Crystal	Symmetry	System	Method	Remark	Result	measured
Ti2V3Rh	R-3m	-	r2SCAN	-	density 6.583 g/cm³; mean distance to the nearest neighbour 2.637 Å; lattice constant a 4.980 Å; lattice constant c 12.39 Å; mean distance from the Ti site to its 16 nearest neighbours 2.967 Å	-
Li2UO4	Cmmm	-	r2SCAN	-	density 5.862 g/cm³; mean distance to the nearest neighbour 2.027 Å; lattice constant b 8.384 Å; lattice constant c 3.489 Å; mean distance from the Li site to its 6 nearest neighbours 2.254 Å	-
CrFe2Ru	I4/mmm	-	PBEsol	doubtful	density 9.726 g/cm³; mean distance to the nearest neighbour 2.505 Å; lattice constant a 3.542 Å; lattice constant c 7.206 Å; mean distance from the Ru site to its 12 nearest neighbours 2.519 Å	-
Zn2Gd	Fd-3m	-1% uniaxial strain along [110]	PBEsol	-	density 8.668 g/cm³; mean distance to the nearest neighbour 2.835 Å; shortest distance from Zn to its first shell of neighbours 2.669 Å; longest distance from Zn to its first shell of neighbours 2.702 Å; mean transverse strain 0.257 %	-
La2Ru3Pd4	Fmmm	-	r2SCAN	-	density 10.13 g/cm³; mean distance to the nearest neighbour 2.741 Å; lattice constant a 5.123 Å; lattice constant b 9.310 Å; lattice constant c 13.84 Å; mean distance from the Ru site to its 8 nearest neighbours 2.695 Å	-
Ta5VSi4	P4/m	-	r2SCAN	-	density 11.63 g/cm³; mean distance to the nearest neighbour 2.503 Å; lattice constant a 6.577 Å; lattice constant c 3.526 Å; mean distance from the V site to its 4 nearest neighbours 2.538 Å	-
CaPtP6	C2/m	-	r2SCAN	-	density 4.195 g/cm³; mean distance to the nearest neighbour 2.338 Å; lattice constant a 8.279 Å; lattice constant b 7.784 Å; lattice constant c 6.134 Å; β of the conventional cell 122.5 °	-
NpNi2Ge2	P4/mmm	+1.5% uniaxial strain along [001]	PBEsol	-	density 10.79 g/cm³; mean distance to the nearest neighbour 2.472 Å; longest distance from Ni to its first shell of neighbours 2.337 Å	-
Zn2GeSiAs4	P1	-	r2SCAN	-	density 4.976 g/cm³; mean distance to the nearest neighbour 2.377 Å; lattice constant a 6.868 Å; lattice constant b 6.878 Å; lattice constant c 7.959 Å; mean distance from the Zn site to its 4 nearest neighbours 2.431 Å	-
MoMn3Te8	R-3m	-	rev-vdW-DF2	-	density 6.924 g/cm³; mean distance to the nearest neighbour 2.677 Å; lattice constant a 7.370 Å; lattice constant c 19.60 Å; mean distance from the Mo site to its 6 nearest neighbours 2.728 Å	-
Mn2Pd3Ni3	Pmmm	-	PBEsol	-	density 9.971 g/cm³; mean distance to the nearest neighbour 2.567 Å; lattice constant a 3.653 Å; lattice constant b 3.722 Å; lattice constant c 7.413 Å; mean distance from the Mn site to its 12 nearest neighbours 2.612 Å	-
MgGeP2	Amm2	-	r2SCAN	-	density 2.944 g/cm³; mean distance to the nearest neighbour 2.352 Å; lattice constant a 8.057 Å; lattice constant b 7.904 Å; lattice constant c 11.26 Å	MgGeP2 (sphalerite, F-43m): density 2.92 g/cm³ (298 K, X-ray)
LaCu	P63/mmc	-	PBEsol	-	density 6.994 g/cm³; mean distance to the nearest neighbour 2.748 Å; lattice constant a 4.312 Å; lattice constant c 11.94 Å; mean distance from the La site to its 6 nearest neighbours 3.006 Å	-
KLiSeO4	Imm2	Imm2 order	r2SCAN	-	density 2.183 g/cm³; mean distance to the nearest neighbour 1.818 Å; lattice constant a 5.295 Å; lattice constant b 5.730 Å; lattice constant c 28.44 Å	-
CuBiOTe	P4/nmm	-	r2SCAN	-	density 8.827 g/cm³; mean distance to the nearest neighbour 2.501 Å; lattice constant a 4.030 Å; lattice constant c 9.638 Å; mean distance from the Bi site to its 4 nearest neighbours 2.355 Å	a = 4.039, c = 9.527 Å (293 K, neutron powder diffraction)
RbCaVI2Cl4	C2	spins alternating (110) planes	PBEsol	-	density 3.183 g/cm³; mean distance to the nearest neighbour 2.588 Å	-